{"formula": "In2Ga2SeTe3", "sg": "Fmm2", "case": "+4.5% uniaxial strain along [010]", "xc": "LAK", "theoretical bandgap energy [eV]": 0.4}
{"formula": "GeHf3C3Sn", "sg": "No. 156", "xc": "DFT-r2SCAN", "theoretical bandgap energy [eV]": 0.0}
{"formula": "CuPt-ordered InGaAs2", "sg": "R3m", "case": "-1.5% biaxial strain in the (0001) plane", "xc": "DFT-PBE", "theoretical bandgap energy [eV]": 0.0, "experimental value": "Ga0.5In0.5As (alloy, F-43m): band gap = 0.72 eV (polycrystal, 300 K, direct, n = 5e16 to 2.5e18 cm-3, photoconductivity)"}
{"formula": "BiAlO3", "sg": "No. 160", "xc": "DFT-PBEsol", "theoretical bandgap energy [eV]": 2.5}
{"formula": "α-KHF2", "sg": "No. 140", "case": "under uniaxial strain of -1.5% in the [110] direction", "xc": "DFT (LDA)", "theoretical bandgap energy [eV]": 6.8}
{"formula": "ordered WS0.75Se1.25", "sg": "No. 6", "case": "strained +3.6% in shear between [010] and [001]", "xc": "GW (G₀W₀@PBE)", "theoretical bandgap energy [eV]": 1.1}
{"formula": "CdZnSi2S6", "sg": "No. 146", "xc": "DFT-PBEsol", "theoretical bandgap energy [eV]": 1.4}
{"formula": "w-InN", "case": "(11-20) biaxial strain, ε = -0.5%", "xc": "DFT-PBEsol", "theoretical bandgap energy [eV]": 0.0, "experimental value": "unstrained InN (wurtzite, P63mc): band gap = 0.7 eV (298 K, approximate)"}
{"formula": "Zr2AlN3", "sg": "No. 139", "xc": "DFT-PBE", "theoretical bandgap energy [eV]": 0.0}
{"formula": "cubic SrSnO3", "sg": "Pm-3m", "xc": "HSE06@PBE", "theoretical bandgap energy [eV]": 2.7, "experimental value": "SrSnO3 (Pnma): band gap = 3.9 eV (powder, 295 K, UV-Vis-NIR reflectance)"}
{"formula": "ordered Ba0.5Sr0.5O", "sg": "No. 166", "case": "(0001) biaxial strain, ε = -4.5%", "xc": "GW (G₀W₀@PBE)", "theoretical bandgap energy [eV]": 3.8}
{"formula": "Li3Zr2Ir3B", "sg": "R3m", "xc": "WC", "theoretical bandgap energy [eV]": 0.0}
{"formula": "Pt3PdSi4", "sg": "No. 6", "case": "(100) biaxial strain, ε = -1.2%", "xc": "DFT-PBEsol", "theoretical bandgap energy [eV]": 0.0}
{"formula": "Cd2Ti2P3Cl3", "sg": "No. 12", "case": "under an applied pressure of 3 GPa", "xc": "PBEsol0", "theoretical bandgap energy [eV]": 1.3}
{"formula": "Cu6SeS5", "sg": "No. 156", "case": "under an applied pressure of 3 GPa", "xc": "DFT-PBE", "theoretical bandgap energy [eV]": 0.0}
{"formula": "zinc-blende AlP", "sg": "F-43m", "case": "+0.75% shear strain between [110] and [001]", "xc": "PBE0", "theoretical bandgap energy [eV]": 3.1, "experimental value": "unstrained AlP (F-43m): band gap = 2.5 eV (300 K)"}